crystal; space group; case; theory; remark; result; measured
orthorhombic intermetallic CoNiCuAl3; Amm2, #38; -; EAM (force field); -; average volume per atom 13.4 Å^3/atom; -
orthorhombic aluminum gallium nitride (AlGa2N3); Cmc21, #36; -; PBE; -; calculated E_gap 2.51 eV; AlGa2N3 (alloy, P63mc): band gap 4.09 eV (film, photoluminescence peak)
SnBiSbSe4; -; cadmium-for-bismuth substitution in a sheet, 1 out of 4; PBE+D3(BJ); doubtful; work function Φ 5.58 eV; -
hexagonal KSr2AsI2 (11-20) surface; P-6m2, #187; 4.5 Å slab; PBEsol+D3(BJ); -; electron affinity (EA) 1.58 eV; -
monoclinic hafnium tungsten oxide (HfWO4); Pc, #7; -; SevenNet-0 (machine-learned potential); -; Debye temperature from elastic wave velocities 295.6 K; -
trigonal Zn3SeTe2; P3m1, #156; neutral tellurium-on-selenium antisite (site 2 of 2), 36 atoms per supercell, pure elements as reference; r²SCAN; -; ΔEf 0.44 eV; -
monoclinic Na3Li3Cl4I2 (110) surface; P2/m, #10; 10.4 Å slab; HSE06@PBE; -; ionization potential (IP) 6.45 eV; -
orthorhombic scandium tantalum oxide (ScTaO4); Cmmm, #65; neutral scandium-site vacancy, 24 atoms per supercell; PBEsol; doubtful: the moment doesn't fit the electron count, so bands are partly filled on this k-mesh; "M_tot per cell 2.86 μ_B; maximum local spin moment 0.571 μ_B"; -
monoclinic hafnium vanadium selenide (Hf2VSe6); C2/m, #12; ultrathin sheet, 2L; vdW-DF; -; "density of states N(E) averaged over approximately EF ± 0.2 eV 0.494 states/eV per atom; near-EF spin polarization 82.06 %; maximum local spin moment 1.418 μ_B"; -
Zr2Rh2BiSb; R3m; Sn substituting for Bi, 1 in 4; MACE-MPA-0 (machine-learned potential); -; substitution energy -0.45 eV; -
orthorhombic Ti3Nb2C2N3; Imm2, #44; -; PBEsol; -; calculated E_gap 0.00 eV; -
HfZrW4; F-43m; neutral W vacancy, 24-atom cell; PBE; -; density of states N(E) averaged over approximately EF ± 0.4 eV 0.736 states/eV per atom; -